DFT results

Compound, Symmetry, Case, Theory, Remark, Calculated Eg [eV], expt.
Ta5As2P3, "P-6m2, No. 187", -, r2SCAN+SOC, -, 0.00, -
InAlO3, "R3m, No. 160", "biaxial ε∥ = -2.4%, (11-20) plane", r2SCAN0, -, 5.15, -
Zr2TiSe3H3I3, Cm, -, r2SCAN+D3(BJ), -, 1.28, -
PbB2SiO6, "R-3, No. 148", same cell size and shape as PbB2GeO6, DFT (LDA), -, 4.10, -
Ga4N3Sb, "Pm, No. 6", -, DFT-HSE06, -, 0.00, -
Cu2CdGeSe3Te, Cm, +0.5% uniaxial strain along [010], evGW@r2SCAN, -, 0.26, -
TiAgF6, "P-1, No. 2", "biaxially strained by +1.5% in the (001) plane, cell otherwise fixed", HISS, -, 3.90, -
Sr6ZrO8, "Fm-3m, No. 225", -, DFT-HSE06, -, 5.27, -
Ba2ScSbO6, Fm-3m, -, DSH, -, 6.78, "band gap 4.2 eV (powder, diffuse reflectance)"
Sr2Fe2OS2Br2, "I4/mmm, No. 139", -, PBEsol+DMFT, -, 1.87, -
fluorite-type AuAl2, -, "biaxial ε∥ = -1.5%, (111) plane", SCAN, -, 0.00, "unstrained AuAl2 (Fm-3m): band gap 0 eV (a metal, no gap)"
SrYScTe4, "P2/m, No. 10", "biaxially strained by +2.4% in the (001) plane, cell otherwise fixed", QSGW, -, 1.85, -
TiMo5, "P-3m1, No. 164", -, AM05, -, 0.00, -
InAl4P5, "Imm2, No. 44", -, r2SCANh, -, 2.22, -
Cs3SbS3, "R3m, No. 160", -, DFT-HSE06, -, 3.38, -
berndtite (SnS2), "P-3m1, No. 164", [0001]–[11-20] shear strain: +1.2%, SCAN+rVV10, -, 1.72, "unstrained SnS2 (CdI2 type, P-3m1): band gap 2.21 eV (single crystal, 300 K, indirect, allowed transitions, optical absorption)"
C2F4, "P21/c, No. 14", P = 4 GPa, vdW-DF3-opt1, -, 4.99, -
InBiV2O8, "I-4m2, No. 119", -, DFT-HSE06, -, 3.41, -
Pt2CuAl, "Fm-3m, No. 225", -, DFT-r2SCAN, -, 0.00, -
BaCaAuAg, "F-43m, No. 216", -, WC, -, 0.00, -
VSiC2, "Pmn21, No. 31", -, DFT-HSE06, -, 0.00, -
InGaB2N4, Amm2, -, DD-RSH-CAM, -, 3.55, -
KPd2P2, "I4/mmm, No. 139", -, HISS, -, 0.00, -
SrZnGa, "P63/mmc, No. 194", -, DFT-HSE06, doubtful: it relaxed to a cell whose proportions differ from the given one's by over 8%, 0.00, -